When Al1 B2 O6 Sr1 (space group R-3, no. 148) (at 8 gigapascals) is calculated with DFT (r2SCAN), the relative change in volume ΔV/V0 is -6.863 %.

We ran MACE-MPA-0 (machine-learned potential) on Co1 H6 Na1 Pb1 (space group Cm, no. 8) (remark: doubtful: it relaxed to a cell whose proportions differ from the given one's by over 8%; without LO-TO splitting) and found that its maximum zone-center phonon frequency (no LO-TO splitting) is 1812 cm-1.

We ran SOGGA on Cu4 Ti3 (space group I4/mmm, no. 139) (+1.5% strain along the [110] axis, no transverse cell relaxation) and found that its N(E) within ~0.2 eV of EF is 0.546 states/eV per atom, its spin polarisation near the Fermi level is 3.73 % and its maximum site-projected spin moment is 0.243 Bohr magnetons. Experimentally, unstrained Cu4 Ti3 (I4/mmm) has an ordered moment of 0.17 μB (single crystal, for Ti, 5 K, single-crystal neutron diffraction).

When TiVSi (space group P4/nmm) is calculated with hybrid DFT (HSE06), the minimum optical phonon frequency ω_min at the Γ point (imaginary modes negative) is 169.0 cm-1.

When Ta1 W7 (space group Cmmm, no. 65) is calculated with hybrid DFT (HSE06), the V/N is 16.0 Å³/atom.

When Hg2 Mg5 S7 (space group I-4m2, no. 119) is calculated with DFT (PBEsol), the formation energy is -1.07 eV atom⁻¹.

We ran DFT (PBEsol) on Mn3B4 (space group Immm) (+1% biaxial strain in the (010) plane) and found that its V/N is 7.8 Å³/atom. When unstrained Mn3B4 (Immm) is measured, the volume is 8.24 Å³/atom (diffraction).

We ran DFT (r2SCAN) on Cu7 Pd2 Sn3 (space group Imm2, no. 44) (remark: doubtful) and found that its unit-cell parameter b is 11.66 angstrom.